Task: estimate the r²SCAN+rVV10 result for MoS8W3 (space group P-6m2).
Answer: calculated smallest direct band-gap energy E_g,dir 1.55 eV
In experiments on Mo0.25W0.75S2 (alloy, P63/mmc), the band gap is 2.27 eV (1 layer, 300 K, scanning tunnelling spectroscopy).

Q: What does r2SCAN meta-GGA give for OSc2SiSnY2 (space group C2/m)?
A: The cell volume per atom is 21 Å^3/atom.